Calculated properties

Compound	Symmetry	System	Theory	Cell volume per atom [Å^3/atom]	lab value
Cs3Fe2Te4F	Imm2	-	r²SCAN+rVV10	34.8	-
Be2 Pd1 Ti1	P6₃/mmc	-	r²SCAN	12.0	-
As1 Ga1 Gd2 S2	P3̄m1	-	GGA-PBE	25.1	-
Br2 In1 Se2 Y1	Pmm2	-	r²SCAN+rVV10	29.3	-
Hg2 Mo1 P2 S2	P3m1	-	r²SCAN+rVV10	20.9	-
As1 Bi1 Fr2 Sr2	P2₁/m	-	r²SCAN+rVV10	42.0	-
Br1 Cl1 In2	Amm2	-	HSEsol	29.7	-
Cs1 F5 Sn1	P4/mmm	-	r²SCAN+rVV10	20.5	-
Hg1 P1 Se3	P3̄1m	-	r²SCAN+rVV10	25.5	Hg1 P1 Se3 (C2/c): volume 25.06 Å³/atom (diffraction)
N2 V3	R3̄c	-	r²SCAN	9.7	-
cubic perovskite thallium cadmium fluoride	-	-	r²SCAN	17.1	-
Be1 Hf1 Ir1	Pnma	-	GGA-PBE	14.7	-
CsCuF3	C2/c	-	r²SCAN	18.1	-
Ga1 Lu1 Pd1	P6̄2m	-	r²SCAN	18.6	-
Cd2 Rh2 Tl1	P4/mmm	-	r²SCAN	19.5	-
FeInCrS4	Imma	-	r²SCAN	19.6	-
B5 Mn4 Mo1	P1̄	-	r²SCAN	8.9	-
I6 Tc1 V1	P4₂/m	-	r²SCAN+rVV10	37.1	-
Sr₂CmTaO₆	P2₁/c	-	r²SCAN	14.6	-
La1 O6 Os1 Ti1	P2/m	-	r²SCAN	13.3	-
LuMnFeO4	P21/m	-	r²SCAN	12.4	-
SiO2	I4/mcm	-	r²SCAN	12.9	SiO2 (P3221): volume 12.58 Å³/atom (298 K, diffraction)
Co2 Lu1 Nb1 Sb2	I4̄2d	-	GGA-PBE	18.8	-
Li6PdBr8	I4/mmm	no spin	r²SCAN	22.1	-